rutile GeO2 in P42/mnm (-0.75% uniaxial strain along [001]) was studied in PBEsol, where its volume per atom equals 9.4 A^3/atom. Experiment gives unstrained GeO2 (P42/mnm) a volume of 9.22 Å³/atom (diffraction). Within PBEsol, PtFe5 in P-3m1 is found to have a volume per atom of 12.3 A^3/atom.